First-principles data

Q: What does PBEsol give for Fr4ZnP2 [R-3m] (at the lattice parameters of Fr4CdP2)?
A: The calculated lowest direct band-gap energy E_dir is 0.646 eV.

Task: estimate the HSE06+D3 result for As2SO2 [C2].
Answer: calculated lowest direct band-gap energy E_dir 3.982 eV and hole effective mass (harmonic mean over directions) 1.050 m₀

Q: What does HSE06 give for Bi2Sb4O8BrCl [I4/mmm]?
A: The calculated lowest direct band-gap energy E_dir is 2.589 eV and the hole effective mass (harmonic mean over directions) is 0.727 m₀.

Task: estimate the WC result for Sr2HfPtO6 [C2/m] (at 10 GPa).
Answer: calculated lowest direct band-gap energy E_dir 1.958 eV

Q: What does rev-vdW-DF2 give for NbOCl2 [C2/m]?
A: The calculated lowest direct band-gap energy E_dir is 0.700 eV.

Task: estimate the B3PW91 result for C2H5Cl [P21/c] (pressure: 3 GPa).
Answer: calculated lowest direct band-gap energy E_dir 7.448 eV

Q: What does DD-r²SCANH give for Pb2ZrO2Se2 [I4/mmm] (under uniaxial strain of +3% in the [110] direction, other dimensions fixed)?
A: The calculated lowest direct band-gap energy E_dir is 2.523 eV.

Task: estimate the PBEsol result for MgZn3S2Se2 [Pmm2].
Answer: calculated lowest direct band-gap energy E_dir 1.740 eV

Q: What does M08-HX give for Sn3PbTe4 [Pm-3m] (at 1.5 GPa)?
A: The calculated lowest direct band-gap energy E_dir is 2.603 eV.

Task: estimate the HSEsol result for Tl2ZnF4 [I4/mmm] (biaxial ε∥ = +2%, (001) plane).
Answer: calculated lowest direct band-gap energy E_dir 4.901 eV and median of the energy distribution of optical transitions 8.763 eV

Q: What does PBEsol give for Mg2Ta2O7 [C2/m] (ε_[100] = -1%, uniaxial)?
A: The calculated lowest direct band-gap energy E_dir is 3.922 eV.

In the lab, Cu3N (cubic anti-ReO3, Pm-3m) shows a smallest direct gap of 1.68 eV (film, 300 K, FTIR transmission and reflection).
Task: estimate the GW (G0W0@r²SCAN) result for cubic Cu3N.
Answer: calculated lowest direct band-gap energy E_dir 0.739 eV